First-principles data

Q: What does WC give for NiCu [P-6m2]?
A: The Fermi-surface average of v_F is 3.505 10⁵ m/s and the largest atomic spin magnetic moment is 0.000 Bohr magnetons.

Task: estimate the GGA-PBEsol result for Eu2STe [R-3m].
Answer: Fermi-surface average of v_F 1.528 10⁵ m/s and largest atomic spin magnetic moment 6.573 Bohr magnetons

Task: estimate the optB86b-vdW result for rhombohedral PtCoOSe [R3m].
Answer: Fermi-surface average of v_F 2.847 10⁵ m/s

Q: What does WC give for rhombohedral NiAg [R3̄m] (+1.5% uniaxial strain along [0001])?
A: The Fermi-surface average of v_F is 3.092 10⁵ m/s.

Task: estimate the r²SCAN result for L12 Ni₃Ge [Pm3̄m] (on the lattice of Ni3Si).
Answer: Fermi-surface average of v_F 1.796 10⁵ m/s and largest atomic spin magnetic moment 0.033 Bohr magnetons

Q: What does optB88-vdW give for orthorhombic NbAg [Cmmm] (on the lattice of MoAg) (remark: doubtful)?
A: The Fermi-surface average of v_F is 5.632 10⁵ m/s.

Task: estimate the RPBE result for hexagonal WP [P6₃mc] (remark: doubtful).
Answer: Fermi-surface average of v_F 4.416 10⁵ m/s

Task: estimate the DFT-LDA result for hexagonal Ge₃Sn [P6̄m2] (remark: doubtful).
Answer: Fermi-surface average of v_F 11.29 10⁵ m/s

Q: What does vdW-DF-cx give for rhombohedral BePbSTe [R3m] (+2.4% uniaxial strain along [11-20], other dimensions held)?
A: The Fermi-surface average of v_F is 10.64 10⁵ m/s.

Task: estimate the LDA (VWN) result for hcp Sn [P6₃/mmc] (remark: doubtful).
Answer: Fermi-surface average of v_F 11.97 10⁵ m/s

Task: estimate the RPBE result for hexagonal Cu₂SnBi [P6̄m2] (remark: doubtful).
Answer: Fermi-surface average of v_F 8.246 10⁵ m/s

Q: What does r²SCAN give for B2 IrAl?
A: The Fermi-surface average of v_F is 5.017 10⁵ m/s.

Task: estimate the r²SCAN+rVV10 result for Eu2TeSe [R-3m].
Answer: Fermi-surface average of v_F 1.505 10⁵ m/s and largest atomic spin magnetic moment 6.553 Bohr magnetons

Measurements on CoFe0.5Al0.5 (Pm-3m) find an ordered moment of 2.68 μB (film, 10 nm, for Fe, 300 K, XMCD sum rules).
Q: What does LAK give for cubic Co₂FeAl [Fm3̄m]?
A: The Fermi-surface average of v_F is 5.575 10⁵ m/s and the largest atomic spin magnetic moment is 2.957 Bohr magnetons.

Q: What does LAK give for hexagonal Si [P6₃/mmc] (remark: doubtful)?
A: The Fermi-surface average of v_F is 15.69 10⁵ m/s.

Task: estimate the GGA-PBEsol result for trigonal Ru₂PtNi [P3m1] (-1.5% biaxial strain in the (0001) plane).
Answer: Fermi-surface average of v_F 3.218 10⁵ m/s, total energy per atom referenced to zero strain 10.61 meV/atom and mean in-plane normal stress in the tension-positive convention -8.924 GPa

Q: What does GGA-PBEsol give for trigonal WMoN₂ [P3m1] (remark: doubtful)?
A: The Fermi-surface average of v_F is 3.526 10⁵ m/s.

Q: What does DFT-LDA give for FePt2Ni [P4/mmm] (remark: doubtful)?
A: The Fermi-surface average of v_F is 3.030 10⁵ m/s.

Q: What does DFT-LDA give for tetragonal InSb [P4/nmm] (on the lattice of InBi)?
A: The Fermi-surface average of v_F is 5.784 10⁵ m/s.

Q: What does r²SCAN+rVV10 give for orthorhombic TaNbAsP [Imm2] (+1.5% biaxial strain in the (001) plane)?
A: The Fermi-surface average of v_F is 3.560 10⁵ m/s.

Q: What does PBEsol+D3(BJ) give for tetragonal Ga₂NSb [P4̄m2]?
A: The Fermi-surface average of v_F is 6.372 10⁵ m/s.

Task: estimate the r²SCAN result for orthorhombic PbTiCSn [Pmm2] (at 2 GPa) (remark: doubtful).
Answer: Fermi-surface average of v_F 4.424 10⁵ m/s

Task: estimate the GGA-PBEsol result for hexagonal CdHgTe₂ [P6̄m2] (started as P-6m2).
Answer: Fermi-surface average of v_F 3.380 10⁵ m/s

Q: What does PBE+D3(BJ) give for TlInNP [R3m] (at 6 GPa) (remark: doubtful)?
A: The Fermi-surface average of v_F is 4.038 10⁵ m/s.

Q: What does GGA-PBE give for tetragonal MoVN₂ [P4/mmm]?
A: The Fermi-surface average of v_F is 4.312 10⁵ m/s.

Experiment gives unstrained MnTe (NiAs type, P63/mmc) an ordered moment of 5 μB (for Mn).
Q: What does GGA-PBE give for α-MnTe (-1% uniaxial strain along [1-100])?
A: The Fermi-surface average of v_F is 2.945 10⁵ m/s, the largest atomic spin magnetic moment is 3.850 Bohr magnetons, the total energy per atom referenced to zero strain is 0.505 meV/atom and the uniaxial stress (+ tensile, − compressive) is -0.571 GPa.

Task: estimate the PBE+D3(BJ) result for rhombohedral MgGePBi [R3m] (+1.6% uniaxial strain along [1-100], other dimensions held).
Answer: Fermi-surface average of v_F 8.339 10⁵ m/s

Task: estimate the GGA-PBE result for monoclinic PbCdTe₂ [Cm].
Answer: Fermi-surface average of v_F 3.600 10⁵ m/s

Task: estimate the DFT-LDA result for trigonal CuGaS₂ [P3m1] (+1% biaxial strain in the (10-10) plane).
Answer: Fermi-surface average of v_F 2.307 10⁵ m/s

Q: What does DFT-LDA give for rhombohedral Sn₂CGe [R3m] (+2.25% biaxial strain in the (0001) plane, other dimensions held) (remark: doubtful)?
A: The Fermi-surface average of v_F is 4.376 10⁵ m/s.

Q: What does GGA-PBEsol give for simple cubic As (remark: doubtful)?
A: The Fermi-surface average of v_F is 16.04 10⁵ m/s.

Q: What does r²SCAN give for SnBi [Fm-3m] (remark: doubtful)?
A: The Fermi-surface average of v_F is 13.62 10⁵ m/s.